DFT results

tetragonal SrCa2Zn (P4mm, #99) / DFT-r2SCAN (remark: doubtful) / resistivity ρ at 300 K: 23.6 μΩ-cm
delafossite PdCoO2 (R-3m, #166) / DFT-r2SCAN (remark: doubtful: two programs disagree under PBEsol) / Drude plasma energy ħω_p along the c axis: 0.269 eV / product of resistivity and electron mean free path along the c direction: 4496 10⁻¹⁶ Ω m²; vs experiment: plasma energy = 0.285 eV (single crystal, along c, 295 K, polarized reflectance)
SrAg2Ga (R-3m), +1.6% uniaxial strain along [1-100], other dimensions held / BLYP / mean density of states in a window of roughly ±0.2 eV centred on EF: 0.514 states/eV per atom / mean magnitude of the group velocity on the Fermi surface: 6.553 10⁵ m/s
orthorhombic Li4Br2IClF4 (Amm2, #38) / DFT-HSE06 / calculated minimum direct band gap: 2.107 eV